According to HSE06, tetragonal As2In3P [No. 119] has a calculated VBM–CBM gap of 0.69 eV. Experimentally, As2In3P (alloy, F-43m) has a band gap of 0.7 eV (0 K, transmission edge and photoluminescence).

At the HSE12s+SOC level, a ullmannite-type BiIrSe(001) slab (9.4-Å-thick slab) shows a calculated VBM–CBM gap of 0.35 eV.

At the r²SCAN level, tetragonal As4GeMg2Si [No. 82] shows a calculated VBM–CBM gap of 1.46 eV.

At the SOGGA11-X level, rhombohedral Mg6S5Se [No. 146] shows a calculated VBM–CBM gap of 6.24 eV.